formula; symmetry; system; experiment; method; remark; result
Sb2SeTe2; -; 2D form; -; LDA; -; mean in-plane stiffness (2D Young's modulus) 62.04 N/m
Zr2Ti3N5; R-3m, rhombohedral; +0.5% biaxial strain in the (0001) plane; -; PBE; -; atomic volume 10.7 A^3/atom
NaSn; P4/mmm, tetragonal; -; -; revPBE; -; "electronic density of states near the Fermi level (within about 0.2 eV) 0.479 states/eV per atom; mean carrier speed at the Fermi energy 9.967 10⁵ m/s"
Lu2O2Se; P-3m1, trigonal; on the lattice of Pr2O2Se; -; PBEsol; doubtful; ⟨dNN⟩ 2.403 angstrom
Lu3Sb5O12; I-43m; -; -; PBEsol; doubtful; formation enthalpy -2.24 eV per atom
Sr2HfSnO6; Fm-3m; -; -; optB88-vdW; -; average electron effective mass 0.35 m_0
MgZnO2; P4/mmm, tetragonal; -; -; PBE; -; atomic volume 10.1 A^3/atom
SiO2; P6222, hexagonal; -; SiO2 (amorphous): static permittivity 3.78 (298 K); PBEsol; -; εs 4.5
La2TaSbO8; Cm, monoclinic; +1% biaxial strain in the (010) plane; -; PBEsol; -; "maximum distance from O to its first-shell neighbors 2.103 angstrom; strain component in the direction normal to (010) -0.495 %"
MgAl; Fd-3m, cubic; -; -; EAM (force field); -; energy relative to the ordered R-3m structure 0.236 meV/atom
Sr2BiAsO6; I4/m, tetragonal; -1.5% biaxial strain in the (001) plane; -; PET-OMat-S+D3(BJ) (machine-learned potential); -; "energy difference ΔE with respect to the unstrained lattice 4.731 meV/atom; average in-plane stress (σxx + σyy)/2 (tensile > 0) -3.737 GPa"
GeSi15; P3m1, trigonal; -; -; CHGNet 0.3.0 (machine-learned potential); -; atomic volume 20.6 A^3/atom
tetragonal NaNbO3; P4/mbm; +1% biaxial strain in the (100) plane; -; PBEsol; doubtful; directionally averaged hole effective mass (harmonic mean) 1.648 m_0
Sr4Fe6WO16; Fmm2, orthorhombic; -; -; PBE+U; -; magnetization M 0.00 μB/atom
wurtzite InAs; P63mc; -; InAs (P63mc): highest zone-centre phonon 217.2 cm⁻¹ (nanostructure, 78 K, Raman scattering); PET-OMAD-S (machine-learned potential); without LO-TO splitting; top zone-centre optical mode 209 cm-1
Al5PAs4; R3m, rhombohedral; -; -; GFN1-xTB (tight binding); -; atomic volume 21.6 A^3/atom
GaTaC2; P63mc, hexagonal; -; -; PBEsol; -; formation enthalpy 0.28 eV per atom
L12 Ag3In; -; -; volume 17.79 Å³/atom (diffraction); revPBE+D3(BJ); -; atomic volume 17.5 A^3/atom
SnSiGe2; P-4m2, tetragonal; -1% biaxial strain in the (001) plane; -; PBE; -; "energy difference ΔE with respect to the unstrained lattice 1.774 meV/atom; average in-plane stress (σxx + σyy)/2 (tensile > 0) -1.077 GPa"
AlCu; P4/mmm; -; AlCu (C2/m): volume 14.03 Å³/atom (diffraction); EAM (force field); doubtful: it relaxed to a cell whose proportions differ from the given one's by over 8%; atomic volume 12.6 A^3/atom
ScIn3O6; R3, rhombohedral; -1% uniaxial strain along [0001]; -; MACE-MPA-0 (machine-learned potential); -; atomic volume 12.9 A^3/atom
BaCa2F6; P-3m1, trigonal; -; -; PBE; -; formation enthalpy -4.06 eV per atom
bct Sn; I4/mmm, tetragonal; -; Sn (I41/amd): Poisson's ratio 0.33 (293 K, annealed), longitudinal speed of sound 3.32 km/s (polycrystal, 295 K), transverse speed of sound 1.67 km/s (293 K, isotropic solid); PBEsol; -; "elastic stiffness coefficient c13 52.02 GPa; elastic stiffness coefficient c33 81.45 GPa; elastic stiffness coefficient c44 13.25 GPa; VRH Poisson's ratio 0.386; longitudinal wave velocity of the polycrystalline aggregate 3.129 km/s; transverse elastic wave velocity in the polycrystal 1.349 km/s"
CaMg2Bi2; P-3m1, trigonal; -; -; HSE06@PBE; -; calculated bandgap energy 1.14 eV
YAl3B2N6; P3m1, trigonal; -; -; LDA; -; directionally averaged hole effective mass (harmonic mean) 0.777 m_0
Li7TaSe6; R3, rhombohedral; -; -; MACE-MPA-0 (machine-learned potential); without LO-TO splitting; top zone-centre optical mode 372 cm-1
La2MnHfO6; P4/mmm; -; -; PBEsol; -; magnetization M 0.26 μB/atom
BaHfS3; I4/mcm, tetragonal; -; -; optB88-vdW; doubtful: it includes the strain energy of another functional's geometry; total energy with respect to the P4mm structure -23.71 meV/atom
MoGeO4; I-4m2, tetragonal; on the lattice of HfGeO4; -; LDA; -; "⟨dNN⟩ 1.958 angstrom; mean Mo-site bond distance (CN = 6) 1.987 angstrom"
Mg3Al5; P2/m, monoclinic; -; -; r2SCAN; -; mean Mg-site bond distance (CN = 12) 2.953 angstrom
Cd3Se2Te; P-3m1, trigonal; -; -; MS2; -; calculated bandgap energy 0.00 eV
MoAg; P-6m2; -; -; TPSS; -; "electronic density of states near the Fermi level (within about 0.2 eV) 0.724 states/eV per atom; mean carrier speed at the Fermi energy 6.018 10⁵ m/s"